Calculated properties

[rev-vdW-DF2] Sn2TaS3Se3 [P3m1]: V/N = 23.3 A^3/atom
[GGA-PBEsol] Sn2Ge2Pb3 [R3m]: calculated bandgap = 0.00 eV
[vdW-DF2] PtSn2WS8 [P2/m] (remark: doubtful: it includes the strain energy of another functional's geometry): ΔE_f = -0.37 eV/atom
[r²SCAN] Hg3S2Se [P63mc], +3% biaxial strain in the (0001) plane: cell length a = 4.385 angstrom, unit-cell parameter c = 20.36 angstrom, D_calc = 7.298 g/cm^3, average nearest-neighbor distance = 2.618 angstrom, minimum distance from S to its nearest neighbors = 2.598 angstrom, distance from S to its farthest first-shell neighbor = 2.626 angstrom
[SevenNet-l3i5 (machine-learned potential)] CrN2 [P-6m2]: V/N = 7.8 A^3/atom
[GGA-PBEsol] CdCu2SiO2Te2 [C2]: median optical transition energy = 3.393 eV
[evGW0@r2SCAN] LiNaGeTeO6 [R3], (0001) in-plane biaxial strain of +2%, no out-of-plane cell relaxation: calculated E_g (direct) = 6.351 eV
[SevenNet-0 (machine-learned potential)] LiO2Cl [Cmcm] (remark: doubtful: it relaxed to a cell whose proportions differ from the given one's by over 8%): lowest q = 0 optical phonon frequency ν_opt (minus sign if imaginary) = -58.80 1/cm
[GGA-PBEsol] La7O5F11 [C2]: ΔE_f = -3.98 eV/atom
[MS-B86bl] ZnHgSSe [P3m1]: V/N = 24.8 A^3/atom
[HSE] KBaP [F-43m] (remark: doubtful): direction-averaged hole mass m_h (harmonic mean) = 1.244 m0
[vdW-DF2] NaIn2LaP2 [P-3m1], on the lattice of NaLi2LaP2: calculated bandgap = 0.00 eV
[r²SCAN] CoAs2O6 [P-31m]: ΔE_f = -1.37 eV/atom
[PBEsol+DMFT] InPd6V [P4/mmm]: largest persistent d-electron local moment in the paramagnet = 1.160 μ_B, maximum instantaneous local moment of a d shell = 2.197 μ_B, mass enhancement factor = 1.949
[TM] PtZrGe2 [P4/nmm]: calculated bandgap = 0.00 eV
[HSE] SnPbO3 [I4/mcm], +0.75% equibiaxial strain in (001): V/N = 13.6 A^3/atom; vs experimental value: unstrained SnPbO3 (Fd-3m): volume 15.39 Å³/atom (diffraction)
[TASK] Al2Mo5C2N [R-3m], pressure: 10 GPa: mean density of states in a window of roughly ±0.2 eV centred on E_F = 0.805 states/eV per atom
[vdW-DF-C09] Ti2ZnTe4 [C2/m]: ΔE_f = -0.55 eV/atom
[WC] V2TiBaO8 [P-3m1]: bulk modulus B_0 = 84 GPa
[BLYP] Cd4Te3Se [P-43m], +1.6% biaxial strain in the (001) plane, other dimensions held: calculated bandgap = 0.37 eV
[TM] Al6GaSb4As3 [R3m], +1.5% equibiaxial strain in (0001): calculated E_g (direct) = 0.444 eV
[SevenNet-l3i5 (machine-learned potential)] Cu2ScAlO4 [R-3m]: V/N = 11.6 A^3/atom
[MACE-MPA-0 (machine-learned potential)] SnIn2Ag4Sb [Pm] (remark: doubtful: it relaxed to a cell whose proportions differ from the given one's by over 8%): ΔE_f = 0.01 eV/atom
[GGA-PBEsol] Zn6SSe2Te3 [Pm]: V/N = 24.5 A^3/atom
[r²SCAN] Cu2CdGeSe2Te2 [Fmm2], -2.4% uniaxial strain along [100], other dimensions held: strain energy per atom = 4.760 meV/atom, σ_uniaxial (tensile > 0) = -2.406 GPa
[GGA-PBEsol] Sr2Nb3O8 [C2/m]: V/N = 14.1 A^3/atom
[r²SCAN] GaIn2Sc9N3 [P-3m1]: D_calc = 4.732 g/cm^3, average nearest-neighbor distance = 2.399 angstrom, cell length a = 6.275 angstrom, unit-cell parameter c = 7.678 angstrom, ⟨d⟩ from the Sc site to its 2 NNs = 2.218 angstrom
[MS-PBEl] Co2IrGeSi2 [Amm2]: mean density of states in a window of roughly ±0.2 eV centred on E_F = 0.530 states/eV per atom, spin polarization near E_F = -22.53 %, largest atomic spin magnetic moment = 0.677 μ_B
[r²SCAN] Ge4Sn3Se2Te5 [R3m] (remark: doubtful: the gap is so narrow that the bands may be crossed or inverted): calculated E_g (direct) = 0.035 eV
[GGA-PBEsol] Ru9O10 [P-1] (remark: without LO-TO splitting): highest optical phonon frequency at Γ = 640 1/cm
[optPBE-vdW] CdZn4S2Se3 [R3m], -1.2% biaxial strain in the (0001) plane: electron effective mass = 0.11 m0
[r²SCAN] Sn2BiKO6 [R3]: elastic constant C33 = 205.4 GPa, elastic constant C44 = 73.94 GPa, Poisson's ratio (Voigt–Reuss–Hill average) = 0.270, v_L (polycrystal) = 5.692 km/s, polycrystalline shear wave velocity = 3.193 km/s, Debye temperature from elastic constants = 443.7 K